PET-OMat-S (machine-learned potential) run on BaAu2Se2 in I4/mmm (remark: without LO-TO splitting) finished: highest-frequency Γ mode without LO–TO splitting = 146 1/cm
SevenNet-l3i5 (machine-learned potential) run on hexagonal Na3Sb in P63/mmc, +1.2% biaxial strain in the (11-20) plane (remark: without LO-TO splitting) finished: highest-frequency Γ mode without LO–TO splitting = 177 1/cm
GFN1-xTB (tight binding) run on B3 AlP (remark: without LO-TO splitting) finished: highest-frequency Γ mode without LO–TO splitting = 369 1/cm; vs lab value: zone-centre TO phonon 54.5 meV, or 440 cm⁻¹ (zincblende)
GGA-PBE run on PtNiSn2 in P-3m1 (remark: without LO-TO splitting) finished: highest-frequency Γ mode without LO–TO splitting = 226 1/cm
RPBE run on zinc blende GaBi in F-43m, -1% biaxial strain in the (110) plane (remark: without LO-TO splitting) finished: highest-frequency Γ mode without LO–TO splitting = 170 1/cm
PBE+D3(BJ) run on 3R-WS2, at 3 GPa (remark: without LO-TO splitting) finished: highest-frequency Γ mode without LO–TO splitting = 437 1/cm; vs lab value: WS2 (P63/mmc) at ambient pressure: highest zone-centre phonon 438.3 cm⁻¹ (powder, 300 K, infrared reflectance)
GGA-PBEsol run on Li3PbGaTe4 in P-43m (remark: without LO-TO splitting) finished: highest-frequency Γ mode without LO–TO splitting = 326 1/cm
DFT-LDA run on RbPbBr3 in Pm-3m, on the lattice of RbCdBr3 (remark: without LO-TO splitting) finished: highest-frequency Γ mode without LO–TO splitting = 197 1/cm
GGA-PBE run on CdBrI, sheet, -0.8% biaxial strain in its plane (remark: without LO-TO splitting) finished: highest-frequency Γ mode without LO–TO splitting = 156 1/cm
non-SCC DFTB (tight binding) run on 3C-SiC (remark: without LO-TO splitting) finished: highest-frequency Γ mode without LO–TO splitting = 751 1/cm; vs lab value: highest zone-centre phonon 797.5 cm⁻¹ (3C (zinc blende), 292 K, FTIR reflectance)
PET-OMat-S (machine-learned potential) run on BiGaS3 in P21/m (remark: without LO-TO splitting) finished: highest-frequency Γ mode without LO–TO splitting = 397 1/cm
GGA-PBE run on defect chalcopyrite ZnAl2Se4, -2% uniaxial strain along [001] (remark: without LO-TO splitting) finished: highest-frequency Γ mode without LO–TO splitting = 359 1/cm
r²SCAN run on Rb2PtF6 in P-3m1, +1.5% shear strain between [11-20] and [1-100] (remark: without LO-TO splitting) finished: highest-frequency Γ mode without LO–TO splitting = 586 1/cm
PET-MAD-S 1.6 (machine-learned potential) run on Hf2Au in I4/mmm, -1.5% biaxial strain in the (001) plane (remark: without LO-TO splitting) finished: highest-frequency Γ mode without LO–TO splitting = 157 1/cm
GGA-PBE run on LaIr3Ge2 in P6/mmm (remark: without LO-TO splitting) finished: highest-frequency Γ mode without LO–TO splitting = 257 1/cm
GFN1-xTB (tight binding) run on zinc blende Si0.5Ge0.5 in F-43m, -0.8% biaxial strain in the (110) plane (remark: without LO-TO splitting) finished: highest-frequency Γ mode without LO–TO splitting = 342 1/cm; vs lab value: Si0.5Ge0.5 (diamond-type random alloy, Fd-3m): highest zone-centre phonon 490 cm⁻¹ (film, 300 K, Raman scattering)